compound, symmetry, case, method, remark, volume per atom [Å³ per atom], experiment
Hf2Zr3N4, P-3m1, at p = 12 GPa, r2SCAN, -, 12.6, -
Pd3Se4, Fd-3m, -, HSE12s, -, 20.5, -
CaRuCuSi2, C2, -, PBEsol, -, 16.2, -
C2H5O3Re, P21/c, at p = 3 GPa, rVV10, -, 9.3, "C2H5O3Re (P21/c) at ambient pressure: volume = 11.16 Å³/atom (150 K, diffraction)"
LiIn3P2Te2, P-4m2, -, r2SCAN, -, 29.1, -
TaMo3, Immm, -, PET-OMAD-S (machine-learned potential), -, 15.8, -
magnesium orthogermanate, I4/mmm, at p = 16 GPa, r2SCAN, -, 9.5, Mg2GeO4 (Fd-3m) at ambient pressure: volume = 10.01 Å³/atom (diffraction)
D019 MoCo3, -, "(0001) biaxial strain, ε = -0.5%", EAM (force field), -, 12.1, unstrained MoCo3 (P63/mmc): volume = 11.69 Å³/atom (diffraction)
CoCu4In, F-43m, +1.6% biaxial strain in the (001) plane, r2SCAN, "doubtful: the cells may be in different spin or electronic states, so their differences needn't come from the stated change", 13.4, -
VNi5, C2/m, -, r2SCAN, -, 10.7, -
MgZn4S3Se2, Imm2, -, PET-OMat-S (machine-learned potential), -, 22.1, -
NbCo2Pb, Fm-3m, -, r2SCAN, -, 15.3, -